Cu7S4 (Pnma): calculated and measured properties

Volume: calculated: r²SCAN+rVV10 14.96 Å³/atom; DFT (r2SCAN) 15.19 Å³/atom; hybrid DFT (HSE06) 15.62 Å³/atom | measured: 15.48 Å³/atom (diffraction)
Density: calculated: DFT (r2SCAN) 5.7 g/cm³; r²SCAN+rVV10 5.78 g/cm³; hybrid DFT (HSE06) 5.54 g/cm³ | measured: 5.68 g/cm³ (anilite, X-ray density)